Within r2SCAN, NH4AlGeO4 (Pna21) is found to have an average volume per atom of 10 A^3/atom. As measured, CoO2 (Cm) has a volume of 10.12 Å³/atom (diffraction). Within r2SCAN, CoO$_2$ (cobalt dioxide) (#62) is found to have an average volume per atom of 9 A^3/atom.